First-principles data

Ba4Tl3InAs4 (Cm) was studied in MACE-MPA-0+D3(BJ) (machine-learned potential), where its ΔHf equals -0.7 eV atom⁻¹.
La3Sn (No. 221) was studied in PBEsol, where its unit-cell parameter a equals 4.948 Å, its crystal density equals 7.338 g cm⁻³ and its average distance from each atom to its closest neighbor equals 3.499 Å. Experiment gives it a = 5.125 Å (diffraction).
Within HSE06, Nb2C (P-3m1) (+1.6% biaxial strain in the (10-10) plane) is found to have a volume per atom of 14 Å3/atom.
ZnSnSb2 (No. 122) was studied in HISS, where its calculated band-gap energy equals 0.9 eV. Experiment gives it a band gap of 0.4 eV.
CaLa2TiO6 (No. 146) was studied in HSE06+BSE (remark: doubtful), where its binding energy of the lowest Q = 0 exciton equals 0.878 eV, its optical gap (lowest bright exciton) equals 4.488 eV and its index of refraction at 589 nm (excitons included) equals 2.233.
Within PBEsol, InGaPSb (No. 156) (strained +2.25% in shear between [0001] and [1-100]) is found to have a lowest zone-center optical phonon frequency (negative if imaginary) of 42.69 cm⁻¹.
Within PET-MAD-S 1.6 (machine-learned potential), Mg2Y2ZnAu3 (I4mm) is found to have a ΔHf of -0.6 eV atom⁻¹.
SnHg2ZnTe4 (No. 156) was studied in r²SCAN, where its volume per atom equals 36 Å3/atom.
LiCd2GaS4 (No. 121) (+3% (001) biaxial strain, out-of-plane dimension fixed) was studied in HSE03, where its lowest zone-center optical phonon frequency (negative if imaginary) equals 67.41 cm⁻¹.
TiNbCN (No. 119) was studied in PET-MAD-S 1.6 (machine-learned potential), where its ΔHf equals -1.3 eV atom⁻¹.
YSc2In3Te6 (C2/m) was studied in PBEsol, where its volume per atom equals 30 Å3/atom.
In5As3S3 (Pmm2) was studied in SOGGA, where its ΔHf equals -0.3 eV atom⁻¹.
Li4Ba3SrP4 (C2/m) was studied in PET-OMAD-S (machine-learned potential), where its ΔHf equals -0.9 eV atom⁻¹.
RuMo3CN (No. 44) (keeping the TiMo3CN lattice) was studied in PBEsol, where its calculated band-gap energy equals 0.0 eV.
NaTl2NbSe4 (I-42m) was studied in HSE06, where its calculated direct gap Eg,dir equals 2.465 eV.
ordered Sn0.125Si0.875 (No. 156) (+2.4% biaxial strain parallel to (0001)) was studied in PBEsol, where its volume per atom equals 22 Å3/atom.
Ta3Ga3B (No. 44) was studied in PET-OMAD-S (machine-learned potential), where its ΔHf equals -0.1 eV atom⁻¹.
CaInGaTe4 (No. 82) was studied in PBEsol, where its calculated direct gap Eg,dir equals 0.784 eV.
Within Stillinger-Weber (force field), CdZn2SeTe2 (No. 156) is found to have a compression modulus of 55 GPa.
Within LDA, HfIn3N4 (No. 221) is found to have a volume per atom of 12 Å3/atom.
HgZn5S4Te2 (R3) was studied in HISS, where its calculated band-gap energy equals 2.0 eV.
Within PBEsol, ordered Hf0.75Ti0.25Zn (No. 229) is found to have a density of states within about 0.4 eV of the Fermi energy of 0.528 states/eV per atom, a polycrystalline shear modulus in the Voigt-Reuss-Hill approximation of 53.39 GPa, a VRH Young's modulus of 140.4 GPa, an ω_max(Γ) of the simulation cell of 252.6 cm⁻¹, a Poisson's ratio (Hill) of 0.315 and a longitudinal wave speed cL in a polycrystal of 4.346 km/s.
Within mBEEF, AuSn2In (No. 139) is found to have a volume per atom of 23 Å3/atom.
ZrInSn (No. 63) was studied in r2SCAN+SOC, where its volume per atom equals 23 Å3/atom.